Calculated properties

MnNi₆Ga (P4/mmm), -2.4% uniaxial strain along [001], other dimensions held
functional: DFT (PBEsol)
net magnetic moment: 0.61 μB/atom

Au3AsSe4 (P-43m)
functional: hybrid DFT (HSE06)
volume: 25.5 Å³/atom

BeHg₃S₂Se₂ (R3m), on the lattice of BeCd3S2Se2
functional: hybrid DFT (HSE06)
calculated band gap: 0.57 eV

Tl₃AsSe₃ (R3m), +2.25% uniaxial strain along [1-100]
functional: PET-OMAD-S (machine-learned potential)
energy relative to the unstrained cell: 0.390 meV/atom
uniaxial stress, positive in tension: 0.194 GPa

K₂UF₆ (P-62m)
functional: HISS
volume: 15.5 Å³/atom
lab value: volume = 15.49 Å³/atom (diffraction)

trigonal silver fulminate (AgNCO) (R-3)
functional: B3LYP
calculated band gap: 4.63 eV

SnSeO₅ (C2/c)
functional: LAK
onset of strong absorption (10 per μm): 4.364 eV
reflectance at 589 nm: 9.181 %
refractive index at 589 nm: 1.869
extinction coefficient at 589 nm: 0.000
refractive index at 193 nm: 2.032
extinction coefficient at 193 nm: 0.433

FePt₄Zn (P4/mmm), -3% biaxial strain in the (001) plane
functional: DFT (r2SCAN)
density of states within about 0.2 eV of the Fermi level: 0.468 states/eV per atom
spin polarisation near the Fermi level: -25.21 %
largest spin moment on one atom: 3.304 μB
orbital moment of the most magnetic element: 0.048 μB
energy relative to the unstrained cell: 24.74 meV/atom
mean in-plane stress, positive in tension: -9.907 GPa